DFT results

1. ZrFeCo4 in F-43m, No. 216: PBEsol net magnetization 1.24 μ_B/atom
2. ZnNi2Br6 in P-31m: HSE06 net magnetization 0.44 μ_B/atom
3. FeNi2S4 in C2/m: HSE06 (remark: doubtful) net magnetization 0.29 μ_B/atom
4. Nb3NiO8 in Cm: LDA net magnetization 0.15 μ_B/atom
5. Pt3Ni3Cd2 in Pmmm, No. 47: r²SCAN+rVV10 net magnetization 0.31 μ_B/atom
6. AlVNb2O8 in Cm, spins alternating (010) planes: r²SCAN net magnetization 0.00 μ_B/atom
7. ZrTaCrC in P-6m2, No. 187: LDA net magnetization 0.12 μ_B/atom
8. holmium polonide in I4/mmm, No. 139: MS-PBEl net magnetization 0.00 μ_B/atom
9. Ir3Co4 in Immm, No. 71: PBEsol (remark: doubtful) net magnetization 0.57 μ_B/atom
10. MnCo2Ge in Fm-3m, No. 225, -3% isotropic strain within the (001) plane: LDA net magnetization 1.20 μ_B/atom; vs measured: unstrained MnCo2Ge (Fm-3m): saturation moment per atom = 1.267 μB (5 K, SQUID magnetometry)
11. TaMn2AlB4 in Pmmm: PBEsol+SOC net magnetization 0.27 μ_B/atom
12. Li14Mn2O9 in P-3, No. 147, +3% biaxial strain parallel to (0001), zero out-of-plane strain: HISS net magnetization 0.40 μ_B/atom
13. CaLa2MnO6 in R-3, No. 148: HSE06 net magnetization 0.30 μ_B/atom
14. NiRu in Pm-3m, No. 221, at the lattice parameters of NiCu: HSE06 net magnetization 0.00 μ_B/atom
15. NiGeF4 in C2/c, No. 15: PBEsol net magnetization 0.33 μ_B/atom
16. CoRhF6 in R-3, No. 148: LDA+U net magnetization 0.49 μ_B/atom